| formula | method | theoretical E_g [eV] | observed |
|---|---|---|---|
| powellite (calcium molybdenum oxide) | r²SCAN | 3.80 | band gap 4.76 eV (single crystal, optical absorption edge) |